According to SevenNet-l3i5 (machine-learned potential), Co2PSbZr2 (R3m) (at 3 GPa) has a volume per atom of 17.3 Å^3/atom.
According to rev-vdW-DF2, Ca3Cu2O4Cl2 (I4/mmm) has a volume per atom of 14.3 Å^3/atom.
At the rev-vdW-DF2 level, Nb2WMoS8 (niobium tungsten molybdenum sulfide) (Pmm2) shows a volume per atom of 18.6 Å^3/atom.
According to GGA-PBE, the Ti-Cr-Fe-Ni compound Ti4CrFe2Ni (R3m) has a volume per atom of 13.3 Å^3/atom.
At the rev-vdW-DF2 level, SSe3Sn4 (Pm) (at 6 GPa) shows a volume per atom of 23.4 Å^3/atom.
According to r²SCAN, SnHgSeTe (Pmm2) has a volume per atom of 29.2 Å^3/atom.
At the PET-OMat-S (machine-learned potential) level, Ge2NbSi6Ti2Zr (C222) (-1.6% biaxial strain in the (010) plane) shows a volume per atom of 15.1 Å^3/atom.
At the GGA-PBEsol level, YGaAlN3 (yttrium gallium aluminum nitride) (I4mm) shows a volume per atom of 11.1 Å^3/atom.
At the Tersoff (force field) level, GeSi (P3m1) (+2.4% biaxial strain in the (0001) plane) shows a volume per atom of 22.1 Å^3/atom.
At the MACE-MPA-0 (machine-learned potential) level, TiVO4 (titanium vanadium oxide) (I41md) (+1.5% biaxial strain in the (001) plane) shows a volume per atom of 10.7 Å^3/atom.
According to GGA-PBEsol, copper silver sulfide (AgCuS) (Cmcm) (+3% biaxial strain in the (001) plane) (remark: doubtful: it relaxed to a cell whose proportions differ from the given one's by over 8%) has a volume per atom of 17.1 Å^3/atom. Measurements on unstrained AgCuS (Cmcm) find a volume of 18.00 Å³/atom (diffraction).
According to GGA-PBEsol, C2SiZr (P3m1) (-0.8% biaxial strain in the (0001) plane) has a volume per atom of 13.0 Å^3/atom.